CsCl-type MgHg: calculated and measured properties

### Volume
| source | value | notes |
|---|---|---|
| lab | 20.35 Å³/atom | diffraction |
| DFT (PBE) | 21.47 Å³/atom | calculated |
| DFT (PBEsol) | 20.31 Å³/atom | calculated |
| r²SCAN+rVV10 | 20.19 Å³/atom | calculated |
| PET-OMAD-S (machine-learned potential) | 20.27 Å³/atom | calculated |
| r2SCAN meta-GGA | 20.54 Å³/atom | calculated |
| DFT-LDA | 19.56 Å³/atom | calculated |

### Melting point
| source | value | notes |
|---|---|---|
| lab | 630 °C, or 903 K | congruent, approximate, thermal analysis |
| lab | 627 °C, or 900 K | - |
| lab | 897 K | polycrystal, heating and cooling curves |
| PET-MAD corrected by r²SCAN, by thermodynamic integration | 726 K | calculated |

### Formation energy
| source | value | notes |
|---|---|---|
| lab | -56.3 kJ/mol for MgHg, or -0.292 eV/atom | formation enthalpy, 298 K, Knudsen effusion mass spectrometry |
| DFT (PBE) | -0.234 eV/atom | calculated |
| r²SCAN+rVV10 | -0.238 eV/atom | calculated |
| r2SCAN meta-GGA | -0.225 eV/atom | calculated |